## stishovite (SiO2) (P42/mnm), at 8 GPa
BLYP+D3 results
hole mass (harmonic mean over directions): 1.293 m_e
shear modulus (Hill average): 204.0 GPa
Young's modulus (Hill average): 499.0 GPa
elastic constant C11: 413.5 GPa
elastic constant C12: 231.7 GPa
expt.: SiO2 (P42/mnm) at ambient pressure: shear modulus = 220 GPa (ultrasonic sound velocities), Young's modulus = 531 GPa (ultrasonic sound velocities); SiO2 (stishovite (rutile structure), P42/mnm) at ambient pressure: C11 = 453 GPa (298 K); SiO2 (stishovite, P42/mnm) at ambient pressure: C12 = 207 GPa (Brillouin scattering)

## SrCaPI (Pmm2)
PBE+D3(BJ) results
hole mass (harmonic mean over directions): 0.958 m_e

## La2CrO6 (I-42m), -1.5% biaxial strain in the (001) plane, other dimensions held
WC results
remark: doubtful
hole mass (harmonic mean over directions): 2.206 m_e

## Bi5SbSeTe8, sheet, -2% biaxial strain in its plane
MS2 results
hole mass (harmonic mean over directions): 0.295 m_e
energy relative to the unstrained cell: 6.242 meV/atom
mean in-plane stress, positive in tension: -1.601 N/m

## B1 sodium bromide
r²SCAN results
hole mass (harmonic mean over directions): 1.056 m_e
shear modulus (Hill average): 13.72 GPa
Young's modulus (Hill average): 34.22 GPa
elastic constant C11: 48.45 GPa
elastic constant C12: 9.67 GPa
expt.: shear modulus = 12 GPa (polycrystal, 298 K), Young's modulus = 29 GPa, C11 = 40.37 GPa (single crystal, 298 K), C12 = 9.95 GPa (single crystal, 240 K)

## TaVMoO8 (Cm), +2% uniaxial strain along [001], other dimensions held
GGA-PBEsol results
hole mass (harmonic mean over directions): 2.373 m_e
energy relative to the unstrained cell: 2.544 meV/atom
uniaxial stress, positive in tension: 2.848 GPa

## double perovskite Ca2TiSiO6, +4.5% biaxial strain in the (001) plane, other dimensions held
r2SCAN+D3(BJ) results
remark: doubtful
hole mass (harmonic mean over directions): 1.137 m_e

## KScSTe (R3m)
LDA results
hole mass (harmonic mean over directions): 0.292 m_e

## ordered Cd0.8Zn0.2Te (Cm), -1% biaxial strain in the (001) plane
GGA-PBEsol results
hole mass (harmonic mean over directions): 0.150 m_e
energy relative to the unstrained cell: 1.284 meV/atom
mean in-plane stress, positive in tension: -0.581 GPa

## YGa2N3 (Immm)
LDA results
remark: doubtful
hole mass (harmonic mean over directions): 0.624 m_e

## Ca4PdO6 (R-3c), -1.2% biaxial strain in the (0001) plane
LAK results
hole mass (harmonic mean over directions): 2.061 m_e
energy relative to the unstrained cell: 2.276 meV/atom
mean in-plane stress, positive in tension: -2.580 GPa

## LiAuTa2O6 (R3), on the lattice of LiAgTa2O6
GGA-PBE results
remark: doubtful
hole mass (harmonic mean over directions): 1.576 m_e

## In2GaAl2N5 (R3m)
GGA-PBEsol results
hole mass (harmonic mean over directions): 0.433 m_e

## Rb2NaAlF6 (Fm-3m), on the lattice of K2NaAlF6
mBJ results
remark: doubtful
hole mass (harmonic mean over directions): 5.564 m_e

## thallium lead iodide (TlPbI3) (Cmcm), +3% shear strain between [001] and [100]
LDA results
hole mass (harmonic mean over directions): 0.766 m_e

## MgZnPI (P3m1), at 2 GPa
PBE+D3 results
hole mass (harmonic mean over directions): 0.535 m_e

## W3MoS8 (Pmm2)
PBE+D3(BJ) results
hole mass (harmonic mean over directions): 0.665 m_e

## Sr3ReH7 (P63/mmc)
GGA-PBEsol results
hole mass (harmonic mean over directions): 2.219 m_e

## bronze-phase titania, +1.5% uniaxial strain along [010], other dimensions held
vdW-DF-cx results
remark: doubtful
hole mass (harmonic mean over directions): 4.000 m_e
expt.: unstrained TiO2 (anatase, I41/amd): hole mass = 0.8 m_e (298 K)

## Mg2TiGeO6 (R3), -1.6% uniaxial strain along [0001]
SCAN results
remark: doubtful
hole mass (harmonic mean over directions): 1.325 m_e

## Ca2SrP2O8 (R-3m)
GGA-PBEsol results
remark: doubtful
hole mass (harmonic mean over directions): 1.840 m_e

## Ga4Se3S (P3m1)
PBE+D3(BJ) results
hole mass (harmonic mean over directions): 0.266 m_e
shear modulus (Hill average): 19.69 GPa
Young's modulus (Hill average): 49.09 GPa
elastic constant C11: 96.59 GPa
elastic constant C12: 24.84 GPa

## hexagonal yttrium orthoaluminate
GGA-PBEsol results
hole mass (harmonic mean over directions): 1.159 m_e

## ordered Mg0.4Cd0.6Te (R3m)
r²SCAN results
hole mass (harmonic mean over directions): 0.321 m_e

## Ge4SSe2Te (Pm), +3.6% uniaxial strain along [100]
PBE+D2 results
hole mass (harmonic mean over directions): 0.764 m_e

## HfSn2GeO8 (Pm)
GGA-PBE results
hole mass (harmonic mean over directions): 2.428 m_e

## SrH4O3 (Pmc21), -1.6% biaxial strain in the (100) plane
PBE+D3(BJ) results
remark: doubtful
hole mass (harmonic mean over directions): 2.829 m_e

## SrPbTi2O6 (Pmm2), +1.5% shear strain between [001] and [100]
LDA results
remark: doubtful
hole mass (harmonic mean over directions): 1.423 m_e

## Ba2Hf2N3F3 (P-4m2)
GGA-PBEsol results
remark: doubtful
hole mass (harmonic mean over directions): 0.978 m_e

## BeZnO2 (I-42d)
vdW-DF-cx results
hole mass (harmonic mean over directions): 0.979 m_e

## ScAlNb2O8 (C222)
GGA-PBEsol results
remark: doubtful
hole mass (harmonic mean over directions): 3.608 m_e

## Zn5SSe3Te (Imm2)
GGA-PBE results
remark: doubtful
hole mass (harmonic mean over directions): 0.247 m_e